We ran GGA-PBEsol on IrMn (P4/mmm) ((001) in-plane biaxial strain of -2.4%) and found that its magnetization M is 0.00 μB per atom.
When BaSrZr2O6 (Fm-3m) (using the BaSrTi2O6 cell parameters) is calculated with PW91, the calculated smallest valence-to-conduction band gap at the same k-point is 3.530 eV.
When VPtS4 (P-3m1) (on the lattice of SnPtS4) is calculated with GGA-PBEsol, the average DOS within approximately ±0.2 eV of the Fermi level is 0.559 states/eV per atom, the spin polarization ratio near the Fermi energy is 77.48 % and the largest on-site spin moment is 1.629 μ_B.
When Ti3Pd3GeSi2 (P-62m) ((0001) in-plane biaxial strain of -3.6%) is calculated with PET-OMat-S (machine-learned potential), the mean atomic volume is 14.9 Å^3/atom.
When CuCrO2 (R-3m) (on the lattice of PdCrO2) is calculated with GGA-PBE, the calculated energy band gap is 0.82 eV. As measured, unstrained CuCrO2 (R-3m) has a band gap of 3.2 eV.
We ran HSE06@PBE on AlGaO3 (R-3) ((0001) in-plane biaxial strain of +1.5%) and found that its calculated energy band gap is 5.48 eV. As measured, AlGaO3 (alloy, R-3c) has a band gap of 6.45 eV (film, XPS energy-loss onset).
When EuPd2Si2 (I4/mmm) is calculated with GGA-PBEsol (remark: doubtful), the average DOS within approximately ±0.2 eV of the Fermi level is 1.159 states/eV per atom and the spin polarization ratio near the Fermi energy is 47.95 %.
When Sr2TiNbO6 (P4/mmm) (-1.5% strain applied along the [100] axis) is calculated with SevenNet-0 (machine-learned potential), the strain energy is 2.439 meV/atom and the σ (uniaxial, tension positive) is -4.069 GPa.
When HgPb (P-6m2) is calculated with LDA+SOC, the calculated energy band gap is 0.00 eV.
We ran PET-MAD-S 1.6 (machine-learned potential) on Pb3HfZr2S9 (Cmmm) (remark: without LO-TO splitting) and found that its ω_max(Γ) is 475 cm-1.
We ran optB86b-vdW on ScBN2 (Pmma) and found that its calculated smallest valence-to-conduction band gap at the same k-point is 1.232 eV.
We ran GGA-PBE on Ge3Si5 (R3m) and found that its ΔEf is 0.02 eV atom⁻¹.
We ran GGA-PBEsol on YSc2N3 (P-3m1) and found that its mean atomic volume is 12.2 Å^3/atom.
We ran WC on TiPtS2Se2 (P-3m1) (using the SnPtS2Se2 cell parameters) (remark: doubtful) and found that its average DOS within approximately ±0.2 eV of the Fermi level is 0.223 states/eV per atom.
We ran GGA-PBE on HfMo2N3 (P-3m1) and found that its average DOS within approximately ±0.2 eV of the Fermi level is 0.525 states/eV per atom.
When Mg2Cd2HgSe5 (P3m1) (+1.5% biaxial strain in the (11-20) plane) is calculated with GGA-PBE, the unit cell dimension a is 4.383 Å, the unit cell dimension c is 35.76 Å, the crystallographic density Dx is 4.925 g/cm^3, the average nearest-neighbor distance is 2.657 Å, the minimum first-shell coordination distance d_min of Se is 2.616 Å and the d_max from Se to its first coordination shell is 2.730 Å.
We ran SevenNet-0 (machine-learned potential) on half-Heusler ScNiBi (F-43m) ((001) in-plane biaxial strain of -0.8%) and found that its mean atomic volume is 20.2 Å^3/atom.
We ran PBE+D3(BJ) on TiSSe (P-6m2) (P-6m2-ordered, unlike-pair fraction 50%) (remark: doubtful) and found that its average DOS within approximately ±0.4 eV of the Fermi level is 0.391 states/eV per atom.
We ran SevenNet-l3i5 (machine-learned potential) on NaY2FeO6 (R-3) and found that its mean atomic volume is 12.5 Å^3/atom.
We ran rev-vdW-DF2 on WTaS3Te (P3m1) and found that its mean atomic volume is 20.6 Å^3/atom.
When Sn5S3Se7 (Cm) ((010) in-plane biaxial strain of +0.8%) is calculated with PBE+D3(BJ), the electron effective mass is 0.30 m_e.
We ran GGA-PBEsol on Co3PdMn3 (R3) and found that its calculated energy band gap is 0.00 eV.
We ran GGA-PBE on Bi2MnFeO6 (R3) and found that its magnetization M is 0.71 μB per atom.
When rhombohedral BaTiO3 (R3m) (+1.5% strain applied along the [0001] axis) is calculated with GGA-PBEsol, the unit cell dimension a is 5.640 Å, the unit cell dimension c is 7.045 Å, the crystallographic density Dx is 5.985 g/cm^3, the average nearest-neighbor distance is 2.062 Å, the minimum first-shell coordination distance d_min of Ba is 2.781 Å and the d_max from Ba to its first coordination shell is 2.936 Å. In the lab, unstrained BaTiO3 (P4mm) shows a density of 6 g/cm³ (300 K). In the lab, unstrained BaTiO3 (R3m) shows a = 5.655, c = 6.955 Å (diffraction).
We ran GFN1-xTB (tight binding) on Al4P3As (Cm) and found that its wavenumber of the lowest-lying optical phonon at the Brillouin zone centre (negative if imaginary) is 73.18 cm-1.
We ran LDA on BaCo2AsPO8 (R3) ((0001) in-plane biaxial strain of -2%) (remark: doubtful) and found that its average DOS within approximately ±0.4 eV of the Fermi level is 0.309 states/eV per atom and its spin polarization ratio near the Fermi energy is -98.85 %.
When Na3GaO3 (C2/m) is calculated with MACE-MPA-0+D3(BJ) (machine-learned potential) (remark: without LO-TO splitting), the ω_max(Γ) is 663 cm-1.
When CuAu-ordered GaAlN2 (P-4m2) is calculated with r²SCAN, the mean atomic volume is 10.9 Å^3/atom.
When Fe2PBr (R-3m) (at a pressure of 3 GPa) is calculated with revTPSS (remark: doubtful), the average DOS within approximately ±0.2 eV of the Fermi level is 0.300 states/eV per atom and the spin polarization ratio near the Fermi energy is -44.59 %.
When K2S2O4ClF (Pm) is calculated with LDA (remark: doubtful: it relaxed to a cell whose proportions differ from the given one's by over 8%), the direction-averaged hole mass mh (harmonic mean) is 0.525 m_e.
When Na2TaNbSe6 (R3) is calculated with GGA-PBE, the ΔEf is -0.72 eV atom⁻¹.
When a two-dimensional (2D) nanosheet of Mo2Se3S is calculated with HSE06@PBE (remark: doubtful), the electron affinity is 3.60 eV.